{"formula": "Bi3STe2", "sg": "P-3m1, #164", "xc": "r2SCAN+rVV10", "formation energy [eV/atom]": -0.2}
{"formula": "Au4Mg2Pr", "sg": "I4/mmm, #139", "xc": "r2SCAN+rVV10", "formation energy [eV/atom]": -0.7}
{"formula": "AlIRb2S2", "sg": "Ama2, #40", "xc": "HSEsol", "net magnetic moment [μB/atom]": 0.0}
{"formula": "MoO3", "sg": "R3c, #161", "xc": "DFT (r2SCAN)", "net magnetic moment [μB/atom]": 0.0}
{"formula": "BaSr3CaO5", "sg": "I4mm", "xc": "r2SCAN+rVV10", "volume [Å³/atom]": 17}
{"formula": "FK", "sg": "Fm-3m, #225", "measured": "volume = 19.11 Å³/atom (diffraction)", "xc": "r2SCAN+U", "volume [Å³/atom]": 19}
{"formula": "Be2H7La", "sg": "P21, #4", "xc": "hybrid DFT (HSE06)", "calculated band gap [eV]": 4.7}
{"formula": "BeAl2C2", "sg": "R-3m", "xc": "DFT (PBE)", "volume [Å³/atom]": 10}